Calculated properties

Crystal; Space group; Case; Theory; Remark; Result; observed
dimanganese phosphide; #194; -; revTPSS; doubtful: it relaxed to a cell whose proportions differ from the given one's by over 8%; formation energy from the elements -0.2 eV per atom; -
Ga₃BP₄; #38; -; MACE-MPA-0 (machine-learned potential); -; volume per atom 18 Å3/atom; -
MnSe; P-3m1; -; rev-vdW-DF2; not the ground state; total magnetic moment per atom 1.2 Bohr magnetons per atom; -
anatase-type zirconium oxide; #141; -; PBEsol; -; volume per atom 14 Å3/atom; ZrO2 (P21/c): volume = 11.70 Å³/atom (diffraction)
WMoSe₄; #35; -; rev-vdW-DF2; -; formation energy from the elements -0.6 eV per atom; -
Sb₄Te₃; #166; -1.2% uniaxial strain along [0001]; r2SCAN+D3(BJ); -; volume per atom 32 Å3/atom; unstrained Sb4Te3 (R-3m): volume = 31.50 Å³/atom (293 K, diffraction)
ZrScZn₄; #186; -; HSE06; -; formation energy from the elements -0.3 eV per atom; -
carbon bisulfide; #64; at 4 GPa; r2SCAN+D3(BJ); -; calculated direct band gap 2.445 eV; -
Ti₆IrGa₂; #189; -; MACE-MPA-0 (machine-learned potential); -; "stiffness matrix element C44 65.78 GPa; Poisson's ratio ν_H in the Hill approximation 0.353; isotropic aggregate V_P 5.164 km/s; polycrystalline shear wave velocity 2.460 km/s; Debye temperature from elastic constants 323.5 K"; -
Nb₂Co₃Cu; #166; -2% biaxial strain in the (10-10) plane; r2SCAN; -; "near-Fermi-level density of states (DOS, window half-width ≈ 0.2 eV) 1.167 states/eV per atom; strain energy E_s 14.37 meV atom⁻¹; mean biaxial stress (tension positive) -9.381 GPa"; -
MoCo; R-3m; -; rSCAN; not the ground state; volume per atom 14 Å3/atom; -
WMo₆; #12; -; PET-OMat-S (machine-learned potential); -; volume per atom 16 Å3/atom; -
Sc2FeAl4Ga2; I4/mmm; -; SevenNet-l3i5 (machine-learned potential); -; "shear modulus (VRH average) 29.25 GPa; aggregate Young's modulus Y (VRH) 79.47 GPa; stiffness matrix element C11 138.5 GPa; stiffness matrix element C12 66.92 GPa; stiffness matrix element C13 65.16 GPa; stiffness matrix element C33 175.1 GPa"; -
ScAgV₂O₇; #5; -; MS1; -; directionally averaged hole effective mass (harmonic mean) 2.648 m_0; -
Hf₄RuAlC₂; #187; -; SCAN; -; near-Fermi-level density of states (DOS, window half-width ≈ 0.2 eV) 0.520 states/eV per atom; -
Sn₂ZrSe₅Te; #156; on the lattice of Sn2TiSe5Te; r2SCAN+rVV10; -; "mean nearest-neighbor separation 2.719 Å; ⟨d⟩ from the Zr site to its 6 NNs 2.691 Å"; -